{"compound": "BiSbSe2I2", "space_group": "Pmn2_1", "system": "-2.25% equibiaxial strain in (010)", "method": "HSE06@PBE", "calculated smallest direct gap [eV]": 2.017}
{"compound": "MgZnO2", "space_group": "R3m", "system": "-4.5% biaxial strain in the (0001) plane, other dimensions held", "experiment": "MgZnO2 (alloy, P63mc): band gap = 4.5 eV (film)", "method": "HSE06@PBE", "calculated smallest direct gap [eV]": 3.600}
{"compound": "MgCl2 (magnesium chloride)", "space_group": "P4_2/mnm", "experiment": "MgCl2 (R-3m): band gap = 9.2 eV", "method": "GW (G0W0@PBE)", "calculated smallest direct gap [eV]": 7.197}
{"compound": "spinel cadmium gallate", "system": "+2% axial strain along [110] at fixed cross-section", "experiment": "unstrained CdGa2O4 (Fd-3m): band gap = 3.5 eV (powder, diffuse reflectance)", "method": "HSE06@PBE", "calculated smallest direct gap [eV]": 2.874}